First-principles data

GePtS₃Se (C2/m, #12) by PET-OMAD-S (machine-learned potential) → formation energy per atom -0.40 eV/atom
barium ruthenium nickel germanide BaRuNiGe₂ (I4̄m2, #119) by SevenNet-0 (machine-learned potential) (remark: doubtful: it relaxed to a cell whose proportions differ from the given one's by over 8%) → bulk modulus K 58 GPa
cesium rubidium hydride CsRbH₂ (R3m, #160) by MACE-MPA-0 (machine-learned potential) → C44 8.60 GPa, Hill-averaged Poisson ratio 0.264, v_L (polycrystal) 2.873 km/s, S-wave velocity of the polycrystalline material 1.628 km/s, elastic Debye temperature θ_D 175.4 K
rock-salt PbSe (Fm-3m), +3% shear strain between [110] and [001] by M11 → theoretical E_g 4.59 eV [experimental value: unstrained PbSe (Fm-3m): band gap = 0.27 eV (approximate)]
cesium lithium silver telluride CsLiAg₂Te₂ (P3̄m1, #164) by r²SCAN+D3(BJ) → formation energy per atom -0.70 eV/atom
YWN3 (R3c), at 2.5 GPa by HSE → theoretical E_g 2.50 eV
CaRhZn₅ intermetallic (P4/mmm, #123) by PBEsol+DMFT → maximum long-time d-shell magnetic moment in the paramagnetic phase 0.028 μ_B, largest equal-time local magnetic moment of any d shell 0.925 μ_B, quasiparticle mass enhancement 1/Z 1.016
Hf₃SSe₅ (P3m1, #156) by r²SCAN+D3(BJ) → electron effective mass m* 0.50 m_e
calcium gold silicide CaAu₂Si₂ (I4/mmm, #139) by HSEsol → density of states within about 0.2 eV of the Fermi energy 0.238 states/eV per atom
famatinite-type In3GaAs4 (I-42m) by GGA-PBEsol → polycrystalline shear modulus in the Voigt-Reuss-Hill approximation 29.69 GPa, VRH-averaged elastic modulus E 76.21 GPa, C11 84.99 GPa, C12 45.40 GPa, C13 45.59 GPa, C33 84.48 GPa
Al₅N₂P₃ (R3m, #160) by HSE → mean atomic volume 16.1 Å³/atom
palladium germanide PdGe₂ (Pnnm, #58) by r²SCAN → theoretical density 7.914 g/cc, mean nearest-neighbour distance 2.520 angstrom, unit-cell parameter a 5.921 angstrom, b-axis lattice constant 6.136 angstrom, c-axis lattice parameter 2.907 angstrom, ⟨d⟩ from the Pd site to its 6 NNs 2.540 angstrom
AgGaSSe (C2/m, #12) by r²SCAN+rVV10 → density of states within about 0.2 eV of the Fermi energy 0.596 states/eV per atom
MgAu2GeS4 (I-4) by r²SCAN+D3(BJ) (remark: doubtful: it includes the strain energy of another functional's geometry) → formation energy per atom -0.52 eV/atom
Cu3Al2NiO6 (C2/m) by HSE → net magnetization 0.08 μ_B/atom
L10 FePt (P4/mmm), +1% uniaxial strain along [100] by GGA-PBEsol → density of states within about 0.2 eV of the Fermi energy 0.650 states/eV per atom, average Fermi velocity 5.101 10⁵ m/s, spin polarisation in the vicinity of the Fermi level -36.19 %, largest local magnetic moment (spin contribution) 2.903 μ_B, elastic strain energy 1.617 meV atom⁻¹, uniaxial stress (tension positive) 3.407 GPa [experimental value: FePt (P4/mmm): ordered moment = 2.8 μB (for Fe, by neutron diffraction, on a bulk sample)]
delta-GaSe (P63mc), -1% uniaxial strain along [1-100] by rVV10 (remark: without LO-TO splitting) → highest-frequency Γ mode without LO–TO splitting 289 cm⁻¹ [experimental value: unstrained GaSe (ε, P-6m2): highest zone-centre phonon = 308 cm⁻¹ (298 K, A1' mode, Raman)]
AgMnO2 (C2/m), +1% biaxial strain in the (100) plane by GGA-PBEsol (remark: not the ground state) → mean atomic volume 12.2 Å³/atom
Rb2InBiI6 (R3) by TASK → electron effective mass m* 0.25 m_e
Y₄N₂O₃ (C2/m, #12) by r²SCAN → ε(0) 18.9
calcium mercury fluoride Ca₂HgF₆ (Immm, #71), +1.2% biaxial strain in the (001) plane by HSE → theoretical E_g 5.11 eV
MgCN₂ (P6₃/mmc, #194) by GGA-PBEsol (remark: doubtful: two programs disagree under PBEsol) → lattice thermal conductivity (κ_xx + κ_yy + κ_zz)/3 at 300 K 21.79 W/m·K, 300 K lattice thermal conductivity (LTC) transverse to the c axis 21.65 W/m·K, lattice thermal conductivity in the c direction at 300 K 22.06 W/m·K, Tr(κ_L)/3 at 300 K with zero isotopic mass variance 22.38 W/m·K
titanium sulfide TiS (P6₃/mmc, #194), -1.2% uniaxial strain along [1-100] by r²SCAN → mean atomic volume 14.8 Å³/atom [experimental value: unstrained TiS (P63/mmc): volume = 15.18 Å³/atom (diffraction)]
ZrSi₂C₃ (I4̄m2, #119) by HSE (remark: doubtful: it includes the strain energy of another functional's geometry) → formation energy per atom -0.05 eV/atom